HSE06 hybrid DFT gives B2 PdAl an elastic constant C44 of 85.15 GPa, a Poisson's ratio (Hill average) of 0.342, a longitudinal speed of sound in a polycrystal of 5.606 km/s, a transverse speed of sound in a polycrystal of 2.750 km/s and an elastic Debye temperature of 379.5 K.
HSE06 hybrid DFT predicts that Rb2NaTa3Se9 (space group P-3m1) has a computed band gap of 0.00 eV.
DFT-LDA predicts that FeCo4Pd (space group P6/mmm) has a net magnetic moment of 1.58 μB/atom.
MS-PBEl predicts that RuNi2Al3 (space group P-3m1) (biaxial ε∥ = +1.5%, (11-20) plane) has a density of states within about 0.2 eV of the Fermi level of 0.514 states/eV per atom.
rVV10 gives C8H10N2O6 (space group P1) (remark: doubtful: the cell isn't fully relaxed) a volume of 9.0 Å³/atom. In the lab, it shows a volume of 9.63 Å³/atom (293 K, diffraction).
GGA-PBEsol predicts that ordered Sn0.5Ge0.5Pb2 (space group P-3m1) has a formation energy of 0.26 eV/atom.
SevenNet-l3i5 (machine-learned potential) gives Nb3Co2PtSi3 (space group P3m1) a formation energy of -0.42 eV/atom.
r2SCAN meta-GGA gives SrRhAg2F8 (space group I-4m2) (P = 2 GPa) a volume of 13.3 Å³/atom.